{"formula": "intermetallic HfWZn₄", "sg": "No. 216", "xc": "PBEsol", "volume [A^3/atom]": 14.4}
{"formula": "intermetallic La₂Rh", "sg": "No. 164", "xc": "HSE06", "volume [A^3/atom]": 34.9}
{"formula": "strontium lithium hafnium selenide (Sr₂Li₂HfSe₅)", "sg": "No. 12", "case": "-1.5% (001) biaxial strain", "xc": "r2SCAN", "volume [A^3/atom]": 24.1}
{"formula": "Ge3PbC4", "sg": "Pm", "xc": "HSE06", "volume [A^3/atom]": 15.0}
{"formula": "Al3 As1 N1 P1", "sg": "No. 156", "case": "+1% (11-20) biaxial strain", "xc": "PBEsol", "volume [A^3/atom]": 17.7}
{"formula": "Ir4S3OCl4", "sg": "P3m1", "xc": "r2SCAN+rVV10", "volume [A^3/atom]": 18.6}
{"formula": "intermetallic SrAg₃Al₂", "sg": "No. 191", "xc": "SCAN+rVV10", "volume [A^3/atom]": 20.1}
{"formula": "intermetallic BaMgZn₂Ga₂", "sg": "No. 164", "xc": "HSE06", "volume [A^3/atom]": 22.7}
{"formula": "half-Heusler HfPdSn", "case": "under an applied pressure of 0.5 GPa", "xc": "PBEsol", "volume [A^3/atom]": 20.7, "experiment": "HfPdSn (F-43m) at ambient pressure: volume = 20.83 Å³/atom (diffraction)"}
{"formula": "magnesium arsenide (MgAs₂)", "sg": "No. 11", "xc": "HSE06", "volume [A^3/atom]": 20.2}
{"formula": "Sc2MnAuC", "sg": "P4/mmm", "case": "at 6 GPa", "xc": "MACE-MPA-0 (machine-learned potential)", "remark": "not the ground state", "volume [A^3/atom]": 14.7}
{"formula": "Cd1 Ga1 Se2 Te2 Tl1", "sg": "No. 5", "xc": "MACE-MPA-0 (machine-learned potential)", "volume [A^3/atom]": 33.1}
{"formula": "As1 Co1 Te1", "sg": "No. 31", "xc": "SevenNet-0 (machine-learned potential)", "volume [A^3/atom]": 18.5}
{"formula": "cesium rubidium iodide (CsRbI₂)", "sg": "No. 187", "xc": "vdW-DF-cx", "volume [A^3/atom]": 51.8}
{"formula": "C3 Ca3 Se1", "sg": "No. 65", "case": "[010] axis strained uniaxially by +1.5%", "xc": "vdW-DF-C09", "volume [A^3/atom]": 20.8}
{"formula": "mercury magnesium selenide (Hg₃Mg₂Se₅)", "sg": "No. 160", "xc": "PBEsol", "volume [A^3/atom]": 27.8}
{"formula": "intermetallic AgInSn₂", "sg": "No. 123", "xc": "PBEsol", "volume [A^3/atom]": 23.6}
{"formula": "titanium palladium silicide (TiPd₃Si₈)", "sg": "No. 221", "xc": "SevenNet-0 (machine-learned potential)", "volume [A^3/atom]": 16.8}
{"formula": "Ca2V2O7", "sg": "P-1", "case": "-1% biaxial strain in the (001) plane", "xc": "SevenNet-l3i5 (machine-learned potential)", "volume [A^3/atom]": 13.7}
{"formula": "BaOsO3", "sg": "Pm-3m", "case": "at 12 GPa", "xc": "r2SCAN+SOC", "volume [A^3/atom]": 12.3}
{"formula": "Cl1 F1 O6 S2 Sc2", "sg": "No. 6", "xc": "SevenNet-l3i5+D3(BJ) (machine-learned potential)", "volume [A^3/atom]": 15.8}
{"formula": "potassium silver gold telluride (K₂AgAuTe₂)", "sg": "No. 187", "xc": "N12", "volume [A^3/atom]": 31.8}
{"formula": "Zr2RuSi2", "sg": "Immm", "case": "+1% uniaxial strain along [001]", "xc": "PET-OMat-S (machine-learned potential)", "volume [A^3/atom]": 16.9}
{"formula": "intermetallic Zr₂NbVW₂", "sg": "No. 12", "xc": "PBEsol", "volume [A^3/atom]": 17.9}
{"formula": "NaAlSi", "sg": "P4/nmm", "xc": "PET-OMAD-S (machine-learned potential)", "volume [A^3/atom]": 20.5, "experiment": "volume = 21.03 Å³/atom (diffraction)"}
{"formula": "B2 TiAl", "sg": "No. 221", "xc": "SevenNet-0 (machine-learned potential)", "volume [A^3/atom]": 16.2}
{"formula": "RbIn2TlSe4", "sg": "P-6m2", "case": "+1% biaxial strain in the (10-10) plane", "xc": "r2SCAN", "volume [A^3/atom]": 28.3}
{"formula": "orthorhombic CaTiO3", "sg": "Pnma", "xc": "r2SCAN", "volume [A^3/atom]": 11.1, "experiment": "volume = 11.18 Å³/atom (diffraction)"}
{"formula": "B1 K1 P2 Rb2", "sg": "No. 139", "xc": "r2SCANh", "volume [A^3/atom]": 35.6}
{"formula": "intermetallic Ti₂PtAl₃", "sg": "No. 166", "xc": "r2SCAN", "volume [A^3/atom]": 15.6}
{"formula": "kotulskite (PdTe)", "sg": "No. 194", "case": "-2.4% (10-10) biaxial strain", "xc": "PET-MAD-S 1.6 (machine-learned potential)", "volume [A^3/atom]": 21.5, "experiment": "unstrained PdTe (P63/mmc): volume = 21.17 Å³/atom (diffraction)"}
{"formula": "intermetallic Ir₂ZnAl", "sg": "No. 123", "xc": "PBEsol", "volume [A^3/atom]": 13.3}